WTa5Al2 (P-4m2); EAM (force field); volume 18 Å^3/atom
Pt5Ag4 intermetallic (#139); r2SCAN meta-GGA; volume 16 Å^3/atom
Ge2Si (#139), started as MoSi2 type; PET-MAD-S 1.6 (machine-learned potential); volume 18 Å^3/atom
barium titanium sulfide (BaTiS3) (#221); HSE06 hybrid DFT; volume 22 Å^3/atom [expt.: BaTiS3 (P63/mmc): volume 22.92 Å³/atom (diffraction)]
magnesium tin cadmium selenide (Mg2SnCdSe4) (#12), -1.5% biaxial strain in the (010) plane; PET-MAD-S 1.6 (machine-learned potential); volume 22 Å^3/atom
CrRbS2O8 (#147); HSE06 hybrid DFT; volume 14 Å^3/atom
MnAl2Ge (Cmcm), spins ferromagnetic; DFT-LDA (remark: doubtful); volume 14 Å^3/atom
C4H6N4O4 (#148); MACE-MPA-0+D3(BJ) (machine-learned potential) (remark: doubtful: it relaxed to a cell whose proportions differ from the given one's by over 8%); volume 10 Å^3/atom [expt.: volume 9.41 Å³/atom (293 K, diffraction)]
Sn3Si4Ge7 (#160), R3m order with 43% unlike pairs; DFT (PBEsol); volume 24 Å^3/atom
Sr2Ba2Se3Te (#139), at 4 GPa; PET-MAD-S 1.6+D3(BJ) (machine-learned potential); volume 32 Å^3/atom
Sr4AuCd3 intermetallic (#25); r2SCAN meta-GGA; volume 34 Å^3/atom
Mg3CdZn2S6 (Cm); r2SCAN meta-GGA; volume 22 Å^3/atom
C7H5NO5 (P-1), -1.5% biaxial strain in the (001) plane; HSE06+D3; volume 10 Å^3/atom [expt.: unstrained C7H5NO5 (P-1): volume 10.21 Å³/atom (298 K, diffraction)]
NiFe intermetallic (#221); r2SCAN meta-GGA; volume 11 Å^3/atom [expt.: NiFe (P4/mmm): volume 11.49 Å³/atom (diffraction)]
SnGe5Se6 (P2/m); r2SCAN meta-GGA; volume 23 Å^3/atom
zirconium tin selenide (ZrSnSe4) (#44); rev-vdW-DF2; volume 26 Å^3/atom